First-principles data

monoclinic Cd4Mg2SeSTe4 in C2, #5 | PBEsol0+SOC | calculated band gap 1.67 eV
Au3Ag3Sn2 in P-6m2, on the lattice of Ni3Ag3Sn2 | r2SCAN+rVV10 | density of states within about 0.2 eV of the Fermi level 0.218 states/eV per atom
AlAu<sub>3</sub>Pd<sub>4</sub> in I4/mmm | r2SCAN | resistivity from phonons at 300 K (in the basal plane) 6.315 μΩ cm | resistivity from phonons at 300 K (along c) 7.012 μΩ cm | electron-phonon coupling constant λ 0.109 | electrons' mean free path at 300 K 33.82 nm
AlTa<sub>3</sub>C<sub>2</sub> in P6<sub>3</sub>/mmc, under 16 GPa pressure | TM | volume 12.4 Å³/atom [measured: AlTa3C2 (P63/mmc) at ambient pressure: volume = 13.18 Å³/atom (293 K, diffraction)]
MgB<sub>2</sub>SiN<sub>4</sub> in I-42m | MACE-MPA-0 (machine-learned potential) | elastic constant C44 159.8 GPa | Poisson's ratio (Hill average) 0.255 | longitudinal speed of sound in a polycrystal 11.11 km/s | transverse speed of sound in a polycrystal 6.372 km/s | elastic Debye temperature 1043 K
cubic perovskite FeSrO<sub>3</sub> in Pm-3m | r2SCAN | density of states within about 0.2 eV of the Fermi level 0.164 states/eV per atom | spin polarisation near the Fermi level 14.19 % | largest spin moment on one atom 3.291 μB [measured: ordered moment = 2.7 μB (cubic perovskite, for Fe, 77 K, stoichiometric, helical order)]
ordered Cd<sub>0.2</sub>Hg<sub>0.8</sub>Se in I-4 | PET-OMAD-S (machine-learned potential) | elastic constant C44 21.62 GPa | Poisson's ratio (Hill average) 0.372 | longitudinal speed of sound in a polycrystal 3.007 km/s | transverse speed of sound in a polycrystal 1.357 km/s | elastic Debye temperature 148.9 K
GaBNP in P3m1 | r2SCAN | density 4.302 g/cm³ | mean distance to the nearest neighbour 1.813 Å | lattice constant a 3.220 Å | lattice constant c 10.79 Å | mean distance from the B site to its first shell of neighbours 1.778 Å
Cd<sub>3</sub>N<sub>2</sub> in P-3m1, constrained to the Ca<sub>3</sub>N<sub>2</sub> lattice | r2SCAN+D3(BJ) | density of states within about 0.2 eV of the Fermi level 0.097 states/eV per atom
Hf2Ge in I4/mcm, +0.5% uniaxial strain along [110] | HSE06 | density of states within about 0.2 eV of the Fermi level 0.340 states/eV per atom | energy relative to the unstrained cell 0.247 meV/atom | uniaxial stress, positive in tension 1.048 GPa
AuCuV<sub>6</sub> in Pm-3 | PBEsol (remark: doubtful) | magnetic moment 0.16 μB/atom
WTeCl4 in P-1 | rev-vdW-DF2 | formation energy -0.86 eV/atom
Ga<sub>2</sub>TiZn in P4/mmm | HSE06 | calculated band gap 0.00 eV
HfZnAl2 in I4/mmm | PBEsol+SOC | density of states within about 0.2 eV of the Fermi level 0.672 states/eV per atom | mean Fermi velocity 4.701 10⁵ m/s
tetragonal IrTi | HSE06 | volume 14.7 Å³/atom [measured: volume = 14.74 Å³/atom (diffraction)]
In<sub>2</sub>RuFeSc<sub>2</sub> in Amm2, +1.2% axial strain in the [100] direction | PBEsol (remark: without LO-TO splitting) | highest zone-center phonon 281 cm-1